Simulation summary

When Pb<sub>2</sub>ZrSnO<sub>6</sub> (Pmm2) is calculated with DFT (PBE) (remark: without LO-TO splitting), the highest zone-center phonon frequency is 721 cm-1.

When Sr<sub>2</sub>NbTiO<sub>6</sub> (P4/mmm) is calculated with DFT (PBE) (remark: without LO-TO splitting), the highest zone-center phonon frequency is 635 cm-1.

We ran PET-OMAD-S (machine-learned potential) on Pb<sub>3</sub>Si (P-4m2) (remark: without LO-TO splitting) and found that its highest zone-center phonon frequency is 263 cm-1.

When HfGeN2 (C2/m) is calculated with PET-OMat-S (machine-learned potential) (remark: without LO-TO splitting), the highest zone-center phonon frequency is 635 cm-1.

When rock-salt ScN (Fm-3m) (-1% biaxial strain in the (001) plane) is calculated with DFT (PBEsol) (remark: without LO-TO splitting), the highest zone-center phonon frequency is 336 cm-1. As measured, ScN (Fm-3m) has a highest zone-centre phonon of 340.7 cm⁻¹ (film, spectroscopic ellipsometry).

When Fe<sub>7</sub>Pt (Im-3m) is calculated with EAM (force field) (remark: without LO-TO splitting), the highest zone-center phonon frequency is 328 cm-1.

When ordered Sn<sub>0.5</sub>Si<sub>1.5</sub>GeC (Cm) is calculated with SevenNet-l3i5 (machine-learned potential) (remark: doubtful: it relaxed to a cell whose proportions differ from the given one's by over 8%; without LO-TO splitting), the highest zone-center phonon frequency is 738 cm-1.

When NiAu<sub>4</sub> (Im-3m) is calculated with DFT (PBEsol) (remark: without LO-TO splitting), the highest zone-center phonon frequency is 289 cm-1.